First-principles data

## RbCrS<sub>2</sub> (#160)
revTPSS results
largest on-site spin moment: 2.999 μB

## Mg<sub>2</sub>TiNbO<sub>6</sub> (#146)
DFT-HSE06 results
largest on-site spin moment: 0.732 μB

## CoO (#131), fixed CrO cell
DFT-PBEsol results
remark: doubtful
largest on-site spin moment: 1.001 μB
lab value: unstrained CoO (rock salt, Fm-3m): ordered moment 3.8 μB (for Co)

## AlCrO<sub>2</sub>Cl<sub>2</sub> (#25)
DD-RSH-CAM results
largest on-site spin moment: 2.651 μB

## VFeF<sub>6</sub> (#148)
r2SCAN+rVV10 results
largest on-site spin moment: 4.096 μB

## Sr<sub>2</sub>CoZnO<sub>2</sub>Se<sub>2</sub> (#156), uniaxial strain ∥ [11-20]: -1.5%
DFT-HSE06 results
remark: not the ground state
largest on-site spin moment: 2.464 μB
strain energy per atom: 1.222 meV atom⁻¹
σ<sub>uniaxial</sub> (tensile > 0): -1.265 GPa

## CdMnCr<sub>4</sub>Se<sub>8</sub> (#216), fixed MgMnCr<sub>4</sub>Se<sub>8</sub> cell
DFT-PBEsol results
largest on-site spin moment: 4.121 μB

## CuSiO<sub>3</sub> (#51), uniaxial strain ∥ [010]: +3%
r2SCAN+rVV10 results
remark: not the ground state
largest on-site spin moment: 0.697 μB

## NiWO4 (P2/c), +1% biaxial strain in the (001) plane
DFT-HSE06 results
remark: not the ground state
largest on-site spin moment: 1.761 μB
strain energy per atom: 1.811 meV atom⁻¹
avg. in-plane stress (+ = tension): 2.749 GPa
lab value: NiWO4 (P2/c): ordered moment 2.25 μB (for Ni, by neutron diffraction, on a single crystal)

## MnNb<sub>2</sub>O<sub>6</sub> (#12)
PBEsol+SOC results
largest on-site spin moment: 4.466 μB
maximum absolute site-resolved orbital moment m<sub>orb</sub>: 0.001 μB

## GdSiO (C2/m), +2% uniaxial strain along [11-20]
DFT-HSE06 results
largest on-site spin moment: 6.935 μB
strain energy per atom: 3.685 meV atom⁻¹
σ<sub>uniaxial</sub> (tensile > 0): 3.304 GPa

## rhombohedral La<sub>2</sub>MnNiO<sub>6</sub>
PBEsol+SOC results
largest on-site spin moment: 2.852 μB
maximum absolute site-resolved orbital moment m<sub>orb</sub>: 0.124 μB
lab value: La2MnNiO6 (double perovskite): ordered moment 3 μB (ceramic, for Mn, neutron diffraction)

## ZrVI<sub>6</sub> (#162)
revPBE0 results
remark: not the ground state
largest on-site spin moment: 2.591 μB

## EuMn<sub>2</sub>Sb<sub>2</sub> (#156)
DFT-HSE06 results
largest on-site spin moment: 6.956 μB

## perovskite YRuO<sub>3</sub>, +2.4% biaxial strain parallel to (010), zero out-of-plane strain
DFT-HSE06 results
largest on-site spin moment: 0.709 μB
strain energy per atom: 19.94 meV atom⁻¹
avg. in-plane stress (+ = tension): 11.07 GPa
lab value: unstrained YRuO3 (Pnma): ordered moment 0.33 μB (for Ru, 1.7 K, neutron powder diffraction)

## CuCl<sub>3</sub> (#12), uniaxial strain ∥ [001]: -1.2%
r2SCAN+D4 results
largest on-site spin moment: 0.782 μB
strain energy per atom: 0.202 meV atom⁻¹
σ<sub>uniaxial</sub> (tensile > 0): -0.259 GPa

## BaCo<sub>2</sub>F<sub>6</sub> (#162), +2.4% axial strain along [11-20] at fixed cross-section
DFT-HSE06 results
largest on-site spin moment: 2.746 μB
strain energy per atom: 2.734 meV atom⁻¹
σ<sub>uniaxial</sub> (tensile > 0): 2.292 GPa

## Pb<sub>2</sub>Fe<sub>2</sub>OS<sub>2</sub>F<sub>2</sub> (#139), (001) plane strained biaxially by -1%
HISS results
largest on-site spin moment: 3.489 μB
strain energy per atom: 2.074 meV atom⁻¹
avg. in-plane stress (+ = tension): -2.009 GPa

## GdTaO4 (P2/c), +2% biaxial strain in the (001) plane, other dimensions held
DFT-HSE06 results
largest on-site spin moment: 6.942 μB
strain energy per atom: 9.771 meV atom⁻¹
avg. in-plane stress (+ = tension): 5.864 GPa

## Ba2LaRuO6 (R-3), +2% uniaxial strain along [0001], other dimensions held
B1WC results
remark: not the ground state
largest on-site spin moment: 2.109 μB
lab value: unstrained Ba2LaRuO6 (P-1): ordered moment 1.96 μB (powder, for Ru, neutron diffraction)